Hf3SnS8 [P-4m2] / vdW-DF-cx (remark: doubtful: it includes the strain energy of another functional's geometry) / E_form -1.25 eV per atom
orthorhombic MgZnO2 [Pmc21, No. 26] / PBEsol / E_form -2.11 eV per atom
α-quartz BeF2 / PBE / E_form -3.21 eV per atom; vs expt.: formation enthalpy = -1026.8 kJ/mol, or -3.5474 eV/atom (quartz type, 298 K)
ε-FeSi-type NiSi / PBEsol (remark: doubtful: it includes the strain energy of another functional's geometry) / E_form -0.50 eV per atom; vs expt.: NiSi (Pnma): formation enthalpy = -85.3 kJ/mol (298 K)
SnSc2Te4 [R-3m] / r²SCAN+rVV10 / E_form -1.05 eV per atom
trigonal ZrTiWN3 [P3m1, No. 156] / rSCAN (remark: doubtful: it includes the strain energy of another functional's geometry) / E_form -1.27 eV per atom
monoclinic ReSeTe [Pm, No. 6] / r²SCAN+rVV10 (remark: doubtful: it includes the strain energy of another functional's geometry) / E_form -0.13 eV per atom
trigonal TiSnTe [P3m1, No. 156] / PBEsol / E_form -0.34 eV per atom
monoclinic LiCa4GaAs4 [Cm, No. 8] / PET-OMat-S (machine-learned potential) / E_form -0.99 eV per atom
trigonal SnCd2ZnO4 [P3m1, No. 156] / PBE+D3(BJ) (remark: doubtful: it includes the strain energy of another functional's geometry) / E_form -1.06 eV per atom
orthorhombic YSc2In2N5 [Imm2, No. 44] / PET-MAD-S 1.6 (machine-learned potential) / E_form -1.25 eV per atom
orthorhombic TiMoCu6 [Pmm2, No. 25] / PET-OMAD-S (machine-learned potential) / E_form 0.09 eV per atom
trigonal Ga2PAs [P3m1, No. 156], P3m1 site ordering, fraction of unlike pairs = 33% / r2SCAN / E_form -0.48 eV per atom
hexagonal MnPtGe [P63/mmc, No. 194] / r2SCAN (remark: doubtful: it includes the strain energy of another functional's geometry) / E_form -0.46 eV per atom
rhombohedral LaAlO3 / PBE / E_form -3.24 eV per atom; vs expt.: formation enthalpy = -3588 kJ/mol for La2Al2O6 (298 K)
monoclinic SbFe7O12 [Cm, No. 8] / PBE+U / E_form -1.59 eV per atom
TaMoSn2S8 [Pmm2] / r2SCAN (remark: doubtful: it includes the strain energy of another functional's geometry) / E_form -0.49 eV per atom
HfCr4C5 [R-3m] / r2SCAN (remark: doubtful: it includes the strain energy of another functional's geometry) / E_form -0.10 eV per atom
trigonal YLuO3 [P3m1, No. 156] / PBEsol / E_form -3.70 eV per atom
monoclinic HfSnS4 [P21/m, No. 11] / WC (remark: doubtful: it includes the strain energy of another functional's geometry) / E_form -0.97 eV per atom
NiTi2 [Fm-3m] / r2SCAN (remark: doubtful: it includes the strain energy of another functional's geometry) / E_form 0.08 eV per atom; vs expt.: NiTi2 (Fd-3m): formation enthalpy = -75.9 kJ/mol (solution calorimetry in liquid Al)
trigonal Mo4S3Se2Te3 [P3m1, No. 156] / rSCAN (remark: doubtful: it includes the strain energy of another functional's geometry) / E_form -0.62 eV per atom
tetragonal Cr2Sn2O7 [I41/amd, No. 141] / PBE+U / E_form -1.83 eV per atom
orthorhombic Zr3TiO8 [Amm2, No. 38] / PBE / E_form -3.24 eV per atom